Computed values

According to r²SCAN, Ca2S3Th [P-3m1, no. 164] has an E_form of -2.30 eV atom⁻¹.

At the r²SCAN+rVV10 level, BaFrP [R-3m, no. 166] shows a net spin moment of 0.00 μ_B/atom.

At the GGA-PBEsol level, ordered Zr0.5Ti0.5O2 [Pnc2, no. 30] shows a low-frequency dielectric constant of 41.4. Experiment gives Zr0.5Ti0.5O2 (alloy, Pbcn) a static permittivity of 46 (293 K, capacitance bridge at 1 kHz).

At the r²SCAN level, InO6SbSn [P312, no. 149] shows a m_h* along the heaviest direction of 16.16 m0, a splitting between the top two valence bands at the VBM of 0.49 eV, a minimum vertical separation between the two lowest conduction bands near the CBM of 4.90 eV and a smallest separation ΔE_min to the next band for near-edge hole states of 0.07 eV.

At the r²SCAN level, Sr4SnW2O12 [R-3] shows a high-frequency dielectric constant of 4.17, a min. optical phonon freq. (Γ point) of 72 cm^-1, a highest zone-centre vibrational frequency including the LO shift of 875 cm^-1 and a mean polar phonon frequency of 128 cm^-1.

At the r²SCAN, of the electrons alone, at long wavelengths level, F6GeLiRb [F-43m, no. 216] shows an optical refractive index of 1.407 and an optical anisotropy Δn of 0.000.

According to r²SCAN, NaSeTl [P4/nmm, no. 129] has a m_h* along the heaviest direction of 1.27 m0, a hole density-of-states effective mass of 6.05 m0, a splitting between the top two valence bands at the VBM of 0.35 eV and a smallest separation ΔE_min to the next band for near-edge hole states of 0.00 eV.

At the HSE06+D3 level, NaCl-type tin selenide shows a mean atomic volume of 25.7 Å³ per atom. Experiment gives SnSe (Fm-3m) a volume of 27.27 Å³/atom (diffraction).

According to HSE, AlSb2S4Cl [C2/m] has a theoretical band gap E_g of 2.02 eV.

According to r²SCAN+rVV10 with independent particles and HSE06's gap, where absorption reaches 1 per μm, W3Se2S4 [P-62m] (remark: by direct transitions alone, 0.42 eV above the indirect gap) has a photon energy at which the absorption coefficient reaches 1 μm⁻¹ of 2.26 eV.

According to HSE, C6N6Pb2Ru [P-3, no. 147] has a theoretical E_g^dir of 4.63 eV.

At the r²SCAN level, Sr(SCN)2 [C2/c] shows a theoretical band gap E_g of 3.57 eV.